Hf₄SiC₂P (No. 187) by r²SCAN => plasma frequency 3.39 eV, Fermi velocity vF (rms) 4.55 ×10⁵ m/s, product of electrical resistivity ρ and carrier mean free path λ 20.9 ×10⁻¹⁶ Ω m², lowest free-carrier plasma energy 1.99 eV, largest intraband plasma frequency 3.91 eV, product of resistivity and electron mean free path along the most favourable axis 16.4 ×10⁻¹⁶ Ω m²
Sr₂GeSbAs (No. 11) by r²SCAN+rVV10 => plasma frequency 0.99 eV, Fermi velocity vF (rms) 3.01 ×10⁵ m/s, product of electrical resistivity ρ and carrier mean free path λ 165 ×10⁻¹⁶ Ω m², lowest free-carrier plasma energy 0.43 eV, largest intraband plasma frequency 1.48 eV, product of resistivity and electron mean free path along the most favourable axis 80.6 ×10⁻¹⁶ Ω m²
La₄BiNS₂ (No. 63) by r²SCAN+rVV10 => plasma frequency 2.06 eV, Fermi velocity vF (rms) 3.18 ×10⁵ m/s, product of electrical resistivity ρ and carrier mean free path λ 38.1 ×10⁻¹⁶ Ω m², lowest free-carrier plasma energy 1.27 eV, largest intraband plasma frequency 2.43 eV, product of resistivity and electron mean free path along the most favourable axis 27.5 ×10⁻¹⁶ Ω m²
La-Au compound La₄Au (No. 87) by r²SCAN => plasma frequency 2.90 eV, Fermi velocity vF (rms) 3.16 ×10⁵ m/s, product of electrical resistivity ρ and carrier mean free path λ 20.0 ×10⁻¹⁶ Ω m², lowest free-carrier plasma energy 2.86 eV, largest intraband plasma frequency 2.96 eV, product of resistivity and electron mean free path along the most favourable axis 18.8 ×10⁻¹⁶ Ω m²
Cu-Ga compound Cu₆Ga (No. 148) by r²SCAN => plasma frequency 8.00 eV, Fermi velocity vF (rms) 9.75 ×10⁵ m/s, product of electrical resistivity ρ and carrier mean free path λ 7.84 ×10⁻¹⁶ Ω m², lowest free-carrier plasma energy 7.95 eV, largest intraband plasma frequency 8.08 eV, product of resistivity and electron mean free path along the most favourable axis 7.24 ×10⁻¹⁶ Ω m²
scandium hafnium nitride ScHf₂N₂ (No. 71) by r²SCAN => plasma frequency 4.35 eV, Fermi velocity vF (rms) 4.76 ×10⁵ m/s, product of electrical resistivity ρ and carrier mean free path λ 13.5 ×10⁻¹⁶ Ω m², lowest free-carrier plasma energy 3.60 eV, largest intraband plasma frequency 5.05 eV, product of resistivity and electron mean free path along the most favourable axis 11.2 ×10⁻¹⁶ Ω m²
Ni7GaSi2 (I4/mmm) by r²SCAN => plasma frequency 3.61 eV, Fermi velocity vF (rms) 4.17 ×10⁵ m/s, product of electrical resistivity ρ and carrier mean free path λ 16.9 ×10⁻¹⁶ Ω m², lowest free-carrier plasma energy 3.44 eV, largest intraband plasma frequency 3.92 eV, product of resistivity and electron mean free path along the most favourable axis 13.6 ×10⁻¹⁶ Ω m²
LaFe₂SiN (No. 63) by r²SCAN => plasma frequency 0.60 eV, Fermi velocity vF (rms) 2.05 ×10⁵ m/s, product of electrical resistivity ρ and carrier mean free path λ 312 ×10⁻¹⁶ Ω m², lowest free-carrier plasma energy 0.43 eV, largest intraband plasma frequency 0.78 eV, product of resistivity and electron mean free path along the most favourable axis 205 ×10⁻¹⁶ Ω m²
In-Ga-Bi compound In₇Ga₂Bi₂ (No. 12) by r²SCAN => plasma frequency 6.27 eV, Fermi velocity vF (rms) 9.59 ×10⁵ m/s, product of electrical resistivity ρ and carrier mean free path λ 12.7 ×10⁻¹⁶ Ω m², lowest free-carrier plasma energy 5.59 eV, largest intraband plasma frequency 6.86 eV, product of resistivity and electron mean free path along the most favourable axis 11.1 ×10⁻¹⁶ Ω m²
Mn3FeN (Cmmm) by r²SCAN => plasma frequency 1.90 eV, Fermi velocity vF (rms) 1.82 ×10⁵ m/s, product of electrical resistivity ρ and carrier mean free path λ 26.7 ×10⁻¹⁶ Ω m², lowest free-carrier plasma energy 1.69 eV, largest intraband plasma frequency 2.14 eV, product of resistivity and electron mean free path along the most favourable axis 22.2 ×10⁻¹⁶ Ω m²
Ti-Nb-Pd compound Ti₆NbPd₅ (No. 71) by r²SCAN => plasma frequency 2.58 eV, Fermi velocity vF (rms) 2.00 ×10⁵ m/s, product of electrical resistivity ρ and carrier mean free path λ 16.6 ×10⁻¹⁶ Ω m², lowest free-carrier plasma energy 2.30 eV, largest intraband plasma frequency 2.77 eV, product of resistivity and electron mean free path along the most favourable axis 15.0 ×10⁻¹⁶ Ω m²
V-Mo compound VMo₆ (No. 166) by r²SCAN => plasma frequency 7.02 eV, Fermi velocity vF (rms) 7.57 ×10⁵ m/s, product of electrical resistivity ρ and carrier mean free path λ 8.01 ×10⁻¹⁶ Ω m², lowest free-carrier plasma energy 6.99 eV, largest intraband plasma frequency 7.07 eV, product of resistivity and electron mean free path along the most favourable axis 7.79 ×10⁻¹⁶ Ω m²
Sc-Rh-Cu compound Sc₆RhCu₅ (No. 65) by r²SCAN => plasma frequency 4.50 eV, Fermi velocity vF (rms) 4.39 ×10⁵ m/s, product of electrical resistivity ρ and carrier mean free path λ 11.3 ×10⁻¹⁶ Ω m², lowest free-carrier plasma energy 4.20 eV, largest intraband plasma frequency 4.91 eV, product of resistivity and electron mean free path along the most favourable axis 9.78 ×10⁻¹⁶ Ω m²
palladium gallium antimonide Pd₈GaSb₂ (No. 12) by r²SCAN => plasma frequency 4.47 eV, Fermi velocity vF (rms) 5.96 ×10⁵ m/s, product of electrical resistivity ρ and carrier mean free path λ 15.5 ×10⁻¹⁶ Ω m², lowest free-carrier plasma energy 3.64 eV, largest intraband plasma frequency 5.12 eV, product of resistivity and electron mean free path along the most favourable axis 13.0 ×10⁻¹⁶ Ω m²
Ta-W compound Ta₇W (No. 166) by r²SCAN => plasma frequency 7.52 eV, Fermi velocity vF (rms) 5.92 ×10⁵ m/s, product of electrical resistivity ρ and carrier mean free path λ 5.38 ×10⁻¹⁶ Ω m²
V-Rh compound VRh (No. 65) by r²SCAN => plasma frequency 3.53 eV, Fermi velocity vF (rms) 3.80 ×10⁵ m/s, product of electrical resistivity ρ and carrier mean free path λ 16.5 ×10⁻¹⁶ Ω m², lowest free-carrier plasma energy 2.99 eV, largest intraband plasma frequency 4.36 eV, product of resistivity and electron mean free path along the most favourable axis 11.2 ×10⁻¹⁶ Ω m²
C15 Laves phase CeMg₂ by r²SCAN => plasma frequency 2.73 eV, Fermi velocity vF (rms) 2.88 ×10⁵ m/s, product of electrical resistivity ρ and carrier mean free path λ 21.0 ×10⁻¹⁶ Ω m²
Mn-Zn-In compound Mn₂ZnIn (No. 123) by r²SCAN => plasma frequency 2.68 eV, Fermi velocity vF (rms) 3.33 ×10⁵ m/s, product of electrical resistivity ρ and carrier mean free path λ 25.2 ×10⁻¹⁶ Ω m², lowest free-carrier plasma energy 2.24 eV, largest intraband plasma frequency 3.40 eV, product of resistivity and electron mean free path along the most favourable axis 15.5 ×10⁻¹⁶ Ω m²
niobium phosphide Nb₃P (No. 82) by r²SCAN => plasma frequency 1.69 eV, Fermi velocity vF (rms) 1.65 ×10⁵ m/s, product of electrical resistivity ρ and carrier mean free path λ 30.6 ×10⁻¹⁶ Ω m², lowest free-carrier plasma energy 1.63 eV, largest intraband plasma frequency 1.79 eV, product of resistivity and electron mean free path along the most favourable axis 27.4 ×10⁻¹⁶ Ω m²
barium copper germanide BaCu₃Ge₂ (No. 12) by r²SCAN => plasma frequency 4.09 eV, Fermi velocity vF (rms) 5.63 ×10⁵ m/s, product of electrical resistivity ρ and carrier mean free path λ 17.4 ×10⁻¹⁶ Ω m², lowest free-carrier plasma energy 2.32 eV, largest intraband plasma frequency 5.91 eV, product of resistivity and electron mean free path along the most favourable axis 8.73 ×10⁻¹⁶ Ω m²
Nb-V-Rh compound NbV₅Rh₂ (No. 115) by r²SCAN => plasma frequency 3.68 eV, Fermi velocity vF (rms) 3.74 ×10⁵ m/s, product of electrical resistivity ρ and carrier mean free path λ 14.1 ×10⁻¹⁶ Ω m², lowest free-carrier plasma energy 3.66 eV, largest intraband plasma frequency 3.74 eV, product of resistivity and electron mean free path along the most favourable axis 13.9 ×10⁻¹⁶ Ω m²
Sc-Ni-Zn compound ScNi₄Zn₈ (No. 139) by r²SCAN => plasma frequency 5.05 eV, Fermi velocity vF (rms) 5.20 ×10⁵ m/s, product of electrical resistivity ρ and carrier mean free path λ 10.5 ×10⁻¹⁶ Ω m², lowest free-carrier plasma energy 4.05 eV, largest intraband plasma frequency 5.48 eV, product of resistivity and electron mean free path along the most favourable axis 9.19 ×10⁻¹⁶ Ω m²
V8CrMn2 (C2/m) by r²SCAN => plasma frequency 4.30 eV, Fermi velocity vF (rms) 2.95 ×10⁵ m/s, product of electrical resistivity ρ and carrier mean free path λ 8.45 ×10⁻¹⁶ Ω m², lowest free-carrier plasma energy 3.20 eV, largest intraband plasma frequency 5.41 eV, product of resistivity and electron mean free path along the most favourable axis 5.51 ×10⁻¹⁶ Ω m²
niobium molybdenum boride Nb₂MoB₂ (No. 127) by r²SCAN => plasma frequency 3.44 eV, Fermi velocity vF (rms) 4.60 ×10⁵ m/s, product of electrical resistivity ρ and carrier mean free path λ 20.6 ×10⁻¹⁶ Ω m², lowest free-carrier plasma energy 3.17 eV, largest intraband plasma frequency 3.92 eV, product of resistivity and electron mean free path along the most favourable axis 15.3 ×10⁻¹⁶ Ω m²
copper sulfide CuS (No. 216) by r²SCAN => plasma frequency 5.91 eV, Fermi velocity vF (rms) 5.27 ×10⁵ m/s, product of electrical resistivity ρ and carrier mean free path λ 7.78 ×10⁻¹⁶ Ω m²; vs expt.: CuS (P63/mmc): plasma energy = 4.02 eV (nanostructure, Drude fit)
copper nickel manganese telluride CuNiMnTe₃ (No. 11) by r²SCAN+rVV10 => plasma frequency 2.78 eV, Fermi velocity vF (rms) 4.01 ×10⁵ m/s, product of electrical resistivity ρ and carrier mean free path λ 26.8 ×10⁻¹⁶ Ω m², lowest free-carrier plasma energy 1.76 eV, largest intraband plasma frequency 3.84 eV, product of resistivity and electron mean free path along the most favourable axis 15.0 ×10⁻¹⁶ Ω m²
Mg-W-Rh compound MgW₂Rh₉ (No. 123) by r²SCAN => plasma frequency 4.94 eV, Fermi velocity vF (rms) 4.57 ×10⁵ m/s, product of electrical resistivity ρ and carrier mean free path λ 9.77 ×10⁻¹⁶ Ω m², lowest free-carrier plasma energy 4.02 eV, largest intraband plasma frequency 5.34 eV, product of resistivity and electron mean free path along the most favourable axis 8.31 ×10⁻¹⁶ Ω m²
MgScS2 (R-3m) by r²SCAN => plasma frequency 4.01 eV, Fermi velocity vF (rms) 5.06 ×10⁵ m/s, product of electrical resistivity ρ and carrier mean free path λ 16.0 ×10⁻¹⁶ Ω m², lowest free-carrier plasma energy 2.68 eV, largest intraband plasma frequency 4.53 eV, product of resistivity and electron mean free path along the most favourable axis 12.6 ×10⁻¹⁶ Ω m²
La3Sc2Se7 (C2/m) by r²SCAN+rVV10 => plasma frequency 1.76 eV, Fermi velocity vF (rms) 4.67 ×10⁵ m/s, product of electrical resistivity ρ and carrier mean free path λ 74.6 ×10⁻¹⁶ Ω m², lowest free-carrier plasma energy 0.67 eV, largest intraband plasma frequency 2.67 eV, product of resistivity and electron mean free path along the most favourable axis 33.7 ×10⁻¹⁶ Ω m²
Pb₂InGeS₅ (No. 36) by r²SCAN => plasma frequency 2.04 eV, Fermi velocity vF (rms) 5.47 ×10⁵ m/s, product of electrical resistivity ρ and carrier mean free path λ 81.6 ×10⁻¹⁶ Ω m², lowest free-carrier plasma energy 0.69 eV, largest intraband plasma frequency 3.36 eV, product of resistivity and electron mean free path along the most favourable axis 34.9 ×10⁻¹⁶ Ω m²
Y-In compound YIn₅ (No. 65) by r²SCAN => plasma frequency 5.79 eV, Fermi velocity vF (rms) 8.38 ×10⁵ m/s, product of electrical resistivity ρ and carrier mean free path λ 13.3 ×10⁻¹⁶ Ω m², lowest free-carrier plasma energy 5.31 eV, largest intraband plasma frequency 6.35 eV, product of resistivity and electron mean free path along the most favourable axis 11.8 ×10⁻¹⁶ Ω m²
titanium cobalt antimonide Ti₅CoSb₂ (No. 140) by r²SCAN => plasma frequency 2.15 eV, Fermi velocity vF (rms) 1.82 ×10⁵ m/s, product of electrical resistivity ρ and carrier mean free path λ 21.1 ×10⁻¹⁶ Ω m², lowest free-carrier plasma energy 1.89 eV, largest intraband plasma frequency 2.60 eV, product of resistivity and electron mean free path along the most favourable axis 14.9 ×10⁻¹⁶ Ω m²